Calculations on Ti3GeO8 in P3m1 (+2% biaxial strain in the (11-20) plane, other dimensions held) with MACE-MPA-0 (machine-learned potential) yield a strain energy of 10.02 meV per atom and an average in-plane stress (tensile positive) of 3.242 GPa.
With GGA-PBE, we obtain for ZrSi in Cmmm a density of 5.430 g/cm^3, a mean nearest-neighbor separation of 2.742 angstrom, a length of lattice vector a of 3.927 angstrom, a b-axis lattice constant of 4.855 angstrom, a length of lattice vector c of 3.827 angstrom and an average distance from the Zr site to its 12 nearest neighbors of 2.985 angstrom. In experiments on ZrSi (phase not stated), the density is 5.65 g/cm³ (X-ray).
Calculations on ReSTe in R3m with PBE+D3(BJ) yield a ΔH$_f$ of -0.1 eV per atom.
With GGA-PBE, we obtain for a sheet of CuSnO$_2$ (+1.6% uniaxial strain along a shortest lattice vector, other dimensions held) a strain energy of 2.063 meV per atom and a σ$_{2D}$ (uniaxial, tensile positive) of 1.062 N/m.
With PET-OMat-S (machine-learned potential), we obtain for NbInSr$_2$S$_6$ in Pmm2 an average volume per atom of 26 Å³ per atom.
With GGA-PBE, we obtain for Sn$_2$Co$_2$MgS$_2$ in C2/m (-3% biaxial strain in the (001) plane) a length of lattice vector a of 9.136 angstrom, a b-axis lattice constant of 5.505 angstrom, a length of lattice vector c of 5.599 angstrom, a density of 6.138 g/cm^3, a mean nearest-neighbor separation of 2.401 angstrom and a shortest Sn nearest-neighbour distance of 2.667 angstrom.
Calculations on Zn$_3$MgSe$_2$Te$_2$ in P3m1 with PET-OMat-S (machine-learned potential) yield a bulk modulus of 44 GPa.
With r²SCAN, we obtain for Al$_2$LuYO$_6$ in P$\bar{3}$m1 a length of lattice vector a of 3.414 angstrom, a length of lattice vector c of 11.44 angstrom, a density of 5.954 g/cm^3, a mean nearest-neighbor separation of 1.927 angstrom, a shortest Lu nearest-neighbour distance of 2.224 angstrom and a distance from lutetium to the furthest atom in its first coordination sphere of 2.224 angstrom.
Calculations on Al with revPBE+D3(BJ) yield an average volume per atom of 15 Å³ per atom. In the lab, Al (Fm-3m) shows a volume of 16.60 Å³/atom (diffraction).
Calculations on MoWSSe$_3$ in P3m1 with B3LYP yield a theoretical minimum direct band gap of 1.883 eV.
With SCAN, we obtain for KSmO$_2$ in P6$_3$/mmc a near-Fermi-level density of states (DOS, window half-width ≈ 0.2 eV) of 1.387 states/eV per atom, a spin polarization around the Fermi energy of 95.86 % and a maximum spin magnetic moment on a single atom of 4.916 μB.
Calculations on orthorhombic tridymite (SiO$_2$) in C222$_1$ (-2% uniaxial strain along [001]) with MACE-MPA-0 (machine-learned potential) yield an average volume per atom of 16 Å³ per atom. Experimentally, unstrained SiO2 (C2221) has a volume of 15.08 Å³/atom (diffraction).